Simulation summary

At the vdW-DF level, RePt3S8 in C2/m shows a density of states within about 0.4 eV of the Fermi level of 0.357 states/eV per atom.

According to PBEsol, Ge6PbSi5 in P3m1 (at 1.5 GPa) has a density of states within about 0.4 eV of the Fermi level of 0.169 states/eV per atom.

According to LDA, S2Se5TeZr4 in P3m1 (+0.75% equibiaxial strain in (0001)) has a density of states within about 0.4 eV of the Fermi level of 0.253 states/eV per atom.

At the r2SCAN level, intermetallic W5Co2Ni5 in C2/m shows a density of states within about 0.4 eV of the Fermi level of 0.917 states/eV per atom.

At the LDA level, magnesium silver zinc selenide (MgAgZn2Se4) in P1 shows a density of states within about 0.4 eV of the Fermi level of 0.411 states/eV per atom.

At the r2SCAN level, intermetallic Hf11Ru in Immm (-3.6% equibiaxial strain in (010)) shows a density of states within about 0.4 eV of the Fermi level of 0.999 states/eV per atom and a mean in-plane stress, positive in tension of -3.800 GPa.

At the r2SCAN level, intermetallic PtRu5Al6 in Cmmm shows a density of states within about 0.4 eV of the Fermi level of 0.545 states/eV per atom.

According to BEEF-vdW, copper iron zirconium sulfide (Cu6Fe2ZrS8) in P-4m2 (remark: not the ground state; doubtful: the average over energy may be far from the value at the Fermi level itself, and can even change the other way) has a density of states within about 0.4 eV of the Fermi level of 0.497 states/eV per atom.

At the HSE06 level, intermetallic Ta3AgAu in Fmm2 (Fmm2 atomic arrangement) shows a density of states within about 0.4 eV of the Fermi level of 0.462 states/eV per atom.

At the PBEsol level, yttrium niobium selenide (YNbSe4) in C2/c (+0.75% equibiaxial strain in (100)) shows a density of states within about 0.4 eV of the Fermi level of 0.167 states/eV per atom, an energy relative to the unstrained cell of 0.836 meV/atom and a mean in-plane stress, positive in tension of 0.852 GPa.

At the r2SCAN level, BaSrZrTaO6 in P4/nmm shows a density of states within about 0.4 eV of the Fermi level of 0.197 states/eV per atom.

According to r2SCAN, GePb6Si5 in P3m1 has a density of states within about 0.4 eV of the Fermi level of 0.280 states/eV per atom.

According to PBEsol, intermetallic La3Ni2Sn7 in Cmmm (under uniaxial strain of -0.8% in the [010] direction) has a density of states within about 0.4 eV of the Fermi level of 0.418 states/eV per atom and a uniaxial stress, positive in tension of -0.985 GPa.

According to r2SCAN, lanthanum cobalt oxide (La2CoO4) in Cmce (ferromagnetic) has a density of states within about 0.4 eV of the Fermi level of 0.182 states/eV per atom, a spin polarisation near the Fermi level of -61.54 % and a largest spin moment on one atom of 2.070 μB. Measurements on La2CoO4 (Cmce) find an ordered moment of 2.9 μB (for Co).

According to LDA, MgCo2AsP in Cm has a density of states within about 0.4 eV of the Fermi level of 0.554 states/eV per atom.

According to r2SCAN, indium bismuth selenide (InBi2Se4) in Pbam (in the InBi2S4 lattice) has a density of states within about 0.4 eV of the Fermi level of 0.360 states/eV per atom.

At the SCAN+rVV10 level, silver cobalt manganese selenide (AgCo4MnSe8) in F-43m shows a density of states within about 0.4 eV of the Fermi level of 0.263 states/eV per atom, a spin polarisation near the Fermi level of 39.51 % and a largest spin moment on one atom of 4.081 μB.

According to HSE06, C3Si2Sn7 in P3m1 has a density of states within about 0.4 eV of the Fermi level of 0.302 states/eV per atom.

At the rev-vdW-DF2 level, niobium sulfide (NbS2) in P-6m2 (+3% shear, axes [11-20] and [1-100]) shows a density of states within about 0.4 eV of the Fermi level of 0.706 states/eV per atom, an energy relative to the unstrained cell of 3.101 meV/atom and a shear stress of 1.740 GPa.

At the r2SCAN level, intermetallic HfPdAu6 in C2/m (C2/m chemical order, 83% hetero-pairs) shows a density of states within about 0.4 eV of the Fermi level of 0.419 states/eV per atom and an energy relative to the C2/m order with 50% unlike pairs of 25.92 meV/atom.

According to PBEsol, La2Rh2SiGeN2 in Imma (at 7.5 GPa) has a density of states within about 0.4 eV of the Fermi level of 0.372 states/eV per atom.

At the HSE06 level, Co2Pt2Ni3Al7 in P4/mmm (+2% biaxial strain in the (001) plane, other dimensions held) shows a density of states within about 0.4 eV of the Fermi level of 0.292 states/eV per atom, an energy relative to the unstrained cell of 11.66 meV/atom and a mean in-plane stress, positive in tension of 7.202 GPa.

According to PBEsol, trüstedtite (Ni3Se4) (under biaxial strain of +1.5% in the (001) plane, other dimensions fixed) has a density of states within about 0.4 eV of the Fermi level of 0.647 states/eV per atom, an energy relative to the unstrained cell of 5.773 meV/atom and a mean in-plane stress, positive in tension of 3.473 GPa.

At the vdW-DF-C09 level, hafnium tantalum niobium sulfide (HfTaNb2S8) in C2/m (+1% equibiaxial strain in (100)) shows a density of states within about 0.4 eV of the Fermi level of 0.399 states/eV per atom.

At the PBEsol level, indium tin sulfide (In2SnS4) in Cmcm (in the Sc2SnS4 lattice) shows a density of states within about 0.4 eV of the Fermi level of 0.135 states/eV per atom.

At the rev-vdW-DF2 level, C6Ge2Si5Sn3 in P3m1 (-0.8% equibiaxial strain in (0001)) shows a density of states within about 0.4 eV of the Fermi level of 0.169 states/eV per atom, an energy relative to the unstrained cell of 1.785 meV/atom and a mean in-plane stress, positive in tension of -2.393 GPa.

According to vdW-DF3-opt1, platinum copper antimonide (Pt6CuSb) in P4/mmm (P4/mmm chemical order, 67% hetero-pairs) (remark: doubtful) has a density of states within about 0.4 eV of the Fermi level of 0.754 states/eV per atom.

According to r2SCAN, intermetallic BaZn2 in Imma has a density of states within about 0.4 eV of the Fermi level of 0.638 states/eV per atom, a shear modulus (Hill average) of 9.04 GPa, a Young's modulus (Hill average) of 24.75 GPa, a Poisson's ratio (Hill average) of 0.368, a longitudinal speed of sound in a polycrystal of 2.744 km/s and a transverse speed of sound in a polycrystal of 1.252 km/s.

According to LDA, intermetallic Fe2Pt3Pd7 in C2/m has a density of states within about 0.4 eV of the Fermi level of 1.130 states/eV per atom, a spin polarisation near the Fermi level of -23.48 % and a largest spin moment on one atom of 3.135 μB.

At the TM level, Pt2S2Se4V in P-3m1 (without spin polarization) shows a density of states within about 0.4 eV of the Fermi level of 0.597 states/eV per atom.

According to optPBE-vdW, intermetallic Cu3Mo13 in Amm2 (+2.25% shear, axes [100] and [001]) has a density of states within about 0.4 eV of the Fermi level of 0.826 states/eV per atom.

At the r2SCAN level, high-temperature O5V3 in C2/c shows a density of states within about 0.4 eV of the Fermi level of 0.493 states/eV per atom, a spin polarisation near the Fermi level of 99.94 % and a largest spin moment on one atom of 1.742 μB. In the lab, O5V3 (P2/c) shows an ordered moment of 1.05 μB (for V, 1.5 K, neutron powder diffraction).